DFT results

At the DFT-PBE level, niobium dioxide (NbO2) in I41/amd (6 GPa) shows a N(E) within ~0.2 eV of EF of 0.242 states/eV per atom.
At the DFT-PBE level, SrNiOTe in Cmcm (6 GPa) (remark: doubtful: the average over energy may be far from the value at the Fermi level itself, and can even change the other way) shows a N(E) within ~0.2 eV of EF of 0.323 states/eV per atom.
At the DFT-PBE level, Na2In2GeS6 in Cc shows a shortest Na nearest-neighbour distance of 2.794 Å and a maximum first-shell Na–neighbour separation r_max of 3.065 Å.
At the optB88-vdW level, ordered AlTe0.5Se0.5 in R3m shows a mean atomic volume of 28.6 Å³ per atom.
At the CHGNet 0.3.0 (machine-learned potential) level, ScInAl2N4 in P3m1 (-3% (10-10) biaxial strain) shows a ΔE vs. the undeformed cell of 14.16 meV atom⁻¹ and an average of the two in-plane principal stresses (tension taken as positive) of -5.781 GPa.
According to revPBE, CoNi2Si6 in Cmmm (remark: doubtful) has a N(E) within ~0.4 eV of EF of 0.149 states/eV per atom.
According to SevenNet-l3i5 (machine-learned potential), V4TiCN4 in P3m1 (remark: without LO-TO splitting) has a top zone-centre optical mode of 831 cm-1.
According to rev-vdW-DF2, PdSe2 in Pa-3 (-3% uniaxial strain along [111]) has a N(E) within ~0.4 eV of EF of 0.566 states/eV per atom.
At the DFT-PBEsol level, a sheet of MoCl3 (+3.6% biaxial strain in its plane) shows a net magnetic moment μ of 0.25 μB/atom.
According to DFT-PBEsol, BaSrZrSnO6 in F-43m (+0.8% (001) biaxial strain) has a ΔE vs. the undeformed cell of 1.718 meV atom⁻¹ and an average of the two in-plane principal stresses (tension taken as positive) of 2.656 GPa.
According to DFT-PBEsol, ordered Sn1.5Ge1.5N4 in P-6 (uniaxially strained by -1% along [1-100]) has a mean atomic volume of 14.1 Å³ per atom.
At the PBE0@PBE level, InAlPSb in Pmm2 shows a calculated direct gap Eg,dir of 1.285 eV.
According to DFT-PBE, ScIn3N4 in Pm-3m (-4.5% biaxial strain in the (001) plane) has a mean atomic volume of 12.3 Å³ per atom.
According to CHGNet 0.3.0+D3(BJ) (machine-learned potential), rhombohedral perovskite lanthanum aluminate has a mean atomic volume of 10.9 Å³ per atom. In experiments on it, the volume is 10.85 Å³/atom (diffraction).
At the DFT-PBEsol level, CuInPCl in I212121 (-1% (001) biaxial strain) shows a maximum first-shell P–neighbour separation r_max of 2.462 Å.
At the DFT-PBEsol level, Co4GeSi3 in R3 (-3.6% biaxial strain in the (10-10) plane, other dimensions held) shows a calculated electronic band gap of 0.00 eV.